DFT results

Calculations on In2Al2P3Bi (Amm2) with PET-OMat-S (machine-learned potential) (remark: without LO-TO splitting) yield a top optical phonon of 403 cm-1.
Calculations on MgZnO2 (P-3m1) (at 20 GPa) with HSE yield a calculated smallest direct gap of 4.307 eV. Experimentally, MgZnO2 (alloy, P63mc) has a band gap of 4.5 eV (film).